First-principles data

PBE run on LiNbO3-type GaFeO3 [R3c] (remark: not the ground state; doubtful: it includes the strain energy of another functional's geometry) finished: E_f = -1.4 eV atom⁻¹
r2SCAN+D3(BJ) run on TiPt2S2Se4 [Cm, monoclinic] finished: E_f = -0.7 eV atom⁻¹
PBEsol run on CsKS [F-43m, cubic] finished: E_f = -1.0 eV atom⁻¹
PBE run on Mg3In2SiO8 [Cm] finished: E_f = -2.3 eV atom⁻¹
PBE+D3(BJ) run on ordered MoS1.25Se0.75 [Pm, monoclinic] finished: E_f = -0.9 eV atom⁻¹
MACE-MPA-0 (machine-learned potential) run on Ti3ZrSe7Te, nanosheet finished: E_f = -1.1 eV atom⁻¹
SevenNet-0 (machine-learned potential) run on Cs3Sn2PbI9 [P-3m1] finished: E_f = -1.1 eV atom⁻¹
PBE run on cubic CsPbCl3 finished: E_f = -1.6 eV atom⁻¹
SCAN run on Ge2HfSiN4O2 [P1] (remark: doubtful: it includes the strain energy of another functional's geometry) finished: E_f = -1.3 eV atom⁻¹
PBEsol run on SnPb3Se4 [Pm-3m, cubic] finished: E_f = -0.5 eV atom⁻¹
PBE+D3 run on beta-AlH3 finished: E_f = 0.0 eV atom⁻¹ [observed: formation enthalpy = -7.99 kJ/mol, or -0.0207 eV per atom (by differential scanning calorimetry)]
revPBE run on TiW4 [R-3m, rhombohedral] (remark: doubtful: it includes the strain energy of another functional's geometry) finished: E_f = -0.1 eV atom⁻¹
PET-OMAD-S (machine-learned potential) run on HfVSi [P4/nmm, tetragonal] finished: E_f = -0.8 eV atom⁻¹
RPBE run on body-centered tetragonal ZnO (remark: doubtful: it includes the strain energy of another functional's geometry) finished: E_f = -1.3 eV atom⁻¹ [observed: ZnO (zincite, P63mc): formation enthalpy = -1.8048 eV/atom (298 K)]
MACE-MPA-0 (machine-learned potential) run on Ti4Mo3WC4N4 [P3m1, trigonal] finished: E_f = -0.6 eV atom⁻¹
PET-OMAD-S (machine-learned potential) run on CuPN2 [I-42d, tetragonal] finished: E_f = -0.3 eV atom⁻¹
revPBE run on Sn2GeSeTe2 [P3m1, trigonal] (remark: doubtful: it includes the strain energy of another functional's geometry) finished: E_f = -0.2 eV atom⁻¹
SevenNet-0 (machine-learned potential) run on Rh3Co4Ru5 [C2, monoclinic] finished: E_f = 0.1 eV atom⁻¹
RPBE run on Li6MnCl8 [Fm-3m, cubic] (remark: doubtful: it includes the strain energy of another functional's geometry) finished: E_f = -1.6 eV atom⁻¹
LDA run on ordered Mg0.6Zn0.4O [C2/m, monoclinic] finished: E_f = -2.5 eV atom⁻¹
PET-OMat-S+D3(BJ) (machine-learned potential) run on ordered Sn0.5625Si0.4375 [Cm, monoclinic] finished: E_f = 0.1 eV atom⁻¹
PBE+D3(BJ) run on Hf2ZrS5Se [P3m1, trigonal] finished: E_f = -1.6 eV atom⁻¹
r2SCAN+rVV10 run on GeSb2Se2Te2 [R3m, rhombohedral], nanosheet, 1 ML (remark: doubtful: it includes the strain energy of another functional's geometry) finished: E_f = 0.0 eV atom⁻¹
PBEsol run on ordered Sc0.5In0.5N [P3m1, trigonal] finished: E_f = -0.9 eV atom⁻¹
PET-MAD-S 1.6+D3(BJ) (machine-learned potential) run on Bi2Sb2SeTe5 [C2/m, monoclinic], nanosheet, 1 ML finished: E_f = -0.2 eV atom⁻¹
PBEsol run on MoMn [Cmmm, orthorhombic] finished: E_f = 0.1 eV atom⁻¹
PBE run on Al3InGaP3As2 [Pm, monoclinic] (remark: doubtful: it includes the strain energy of another functional's geometry) finished: E_f = -0.4 eV atom⁻¹
LDA run on NiSe [P4/nmm, tetragonal], nanosheet, 1 ML (remark: doubtful) finished: E_f = -0.1 eV atom⁻¹
rSCAN run on HfZrN2 [P-6m2] (remark: doubtful: it includes the strain energy of another functional's geometry) finished: E_f = -1.9 eV atom⁻¹
PBE run on LuLaPt2Bi2 [R3m, rhombohedral] finished: E_f = -1.0 eV atom⁻¹
r²SCAN run on Ru2NiSi6 [Immm, orthorhombic] finished: E_f = -0.4 eV atom⁻¹
SevenNet-0 (machine-learned potential) run on gamma-LiAlO2 finished: E_f = -2.8 eV atom⁻¹ [observed: formation enthalpy = -1190 kJ/mol (298 K, Kubaschewski's thermochemical tables)]